Computed values

At the r²SCAN level, Li2Ti4O9(10-14) surface (space group P-3c1) shows an ionization potential (IP) of 7.50 eV. At the r2SCAN+rVV10 level, SrZn2Sb2(001) surface (space group Pnma) shows an E_surf of 0.61 J/m2. At the r²SCAN level, Li2Sc2CO2 (space group R-3m) shows an optical permittivity ε_opt of 7.85, a wavenumber of the lowest optical phonon at the Γ point of 178 1/cm, a top of the phonon spectrum at Γ with the LO–TO correction applied of 719 1/cm, a lowest IR-active phonon frequency of 178 1/cm and a static birefringence of 3.09. At the r2SCAN, of the electrons alone, at long wavelengths level, CsSn2I5 (space group Cmmm) shows a birefringence δ of 0.631 and a refr. index of 2.889. According to HSE06+D3, CuBeAuSnTe4 (space group I-4) has a mean atomic volume of 26.8 Å3/atom. At the r²SCAN level, Bi2Nb3O6 (space group P-62m) shows a mean atomic volume of 14.6 Å3/atom. According to HSE, Ag2MgGeTe4 (space group I-4) has a magnetic moment per atom of 0.00 μB per atom. According to r²SCAN, LiZr3N4 (space group Pm-3m) has a K_0 of 241 GPa. At the r²SCAN level, LaTaO4 (space group C2/c) shows a magnetic moment per atom of 0.00 μB per atom. According to r²SCAN, TlBa6Zr6SbO21(10-11) surface (space group R-3) has an E_surf of 1.41 J/m2. According to r²SCAN, YAsSe (space group Pnma) has a density of 5.99 g/cm3, an E_coh of 4.84 eV atom⁻¹ and an electronic DOS g(E_F) of 0.005 per eV per atom. According to derived from the Boltzmann equation for a metal (on r2SCAN's electron-phonon coupling, with PBEsol's spin-orbit correction), OsIr3Al4 (space group R-3m) has an electron thermal conductivity k_e at T = 300 K of 312 W/m·K. At the r²SCAN level, Ni2Be2P (space group P-3m1) shows a mean atomic volume of 10.6 Å3/atom. According to r²SCAN, NaHf(CN2)N (space group Cmme) has an energy of the next band above the CBM at the same k-point, relative to the CBM of 1.71 eV, a minimum energy spacing between the highest and second-highest valence bands near the band edge of 0.77 eV, a smallest principal effective mass of holes of 0.31 m_0, a hole effective mass in the heaviest direction of 6.62 m_0, a depth of the highest opposite-spin valence state below the valence band maximum of 0.00 eV and a VB1–VB2 splitting at the VBM of 0.86 eV. In the lab, CuFeO2 (R-3m) shows a bulk modulus of 156 GPa (delafossite, powder, 3rd-order Birch-Murnaghan fit, high-pressure XRD). At the r2SCAN+U level, delafossite CuFeO2 (space group R-3m) shows a K_0 of 159 GPa. Experiment gives CaCu3Ti4O12 (Im-3) a volume of 10.15 Å³/atom (diffraction). At the r2SCAN+U level, CaCu3Ti4O12 (space group Im-3) shows a mean atomic volume of 10.1 Å3/atom. At the r2SCAN+rVV10 level, RbTlIn2TeSe3 (space group C2) shows a ΔH_f of -0.83 eV atom⁻¹. According to HSE, MgNbO3 (space group R3c) has a calculated band gap E_g of 1.04 eV. At the r²SCAN level, MgBeSi (space group P63/mmc) shows a calculated band gap E_g of 0.00 eV. At the r²SCAN level, Si3As4 (space group C2/m) shows a K_0 of 17 GPa. At the r2SCANh level, Ba4Ti4(CN2)F22 (space group P-1) shows a calculated band gap E_g of 3.60 eV. At the r²SCAN level, NaBiMo2O6 (space group Fm-3m) shows a second-highest principal plasma energy divided by the highest of 0.77, a solar absorptance of a flat surface of 33 %, a luminous transmittance in daylight (10 nm film) of 67 %, a plasmonic quality factor −ε_1/ε_2 at 633 nm of 1.72, a R at 633 nm of 75 % and an a* − b* of -27. According to DD-r2SCANH with spin-orbit coupling, Ga8Te7Se5 (space group P1) has a calculated band gap E_g of 2.00 eV. At the r2SCAN+D4 level, AtBr (space group Cmc2_1) shows a magnetic moment per atom of 0.00 μB per atom.